Computed values

compound; symmetry; case; theory; remark; result; experiment
Ba2IrO4; I4/mmm; Br substituting for O (next to 1 Ir), 1 in 20; GAM; -; density of states within about 0.4 eV of the Fermi level 0.479 states/eV per atom; -
honeycomb lithium iridate; -; (0 1 0) slab, t_film = 8.4 Å; DFT (LDA); -; calculated band gap 0.2 eV; bulk Li2IrO3 (C2/m): band gap 0.34 eV (optical conductivity onset)
Sr4GeTeI2; P2/m; -; DFT-HSE06; -; "calculated widest gap near the Fermi level 0.667 eV; calculated gap between filled and empty levels 0.667 eV"; -
InPdCa; P31m; neutral interstitial H atom, 27-site supercell; r²SCAN+SOC; -; density of states within about 0.4 eV of the Fermi level 0.482 states/eV per atom; -
Mn3Co4Ga; I4/mmm; (100) surface, 4.0 Å film; HSEsol; doubtful: it includes the strain energy of another functional's geometry; surface energy 1.6 J/m²; -
WReS4; P-1; -; rVV10; -; formation energy -0.7 eV per atom; -
RhIr3P8; P1; -; DFT-HSE06; -; volume 15 Å³ per atom; -
ScVO4 (scandium vanadate); Cmcm; Sn-for-vanadium substitution, substituted fraction x = 1/6; DFT-HSE06; -; "calculated widest gap near the Fermi level 3.325 eV; calculated gap between filled and empty levels 0.409 eV; net spin moment of the cell 1 μB; largest spin moment on one atom 0.436 μB"; undoped ScVO4 (I41/amd): optical gap 3.49 eV (77 K, lowest band of the luminescence excitation spectrum)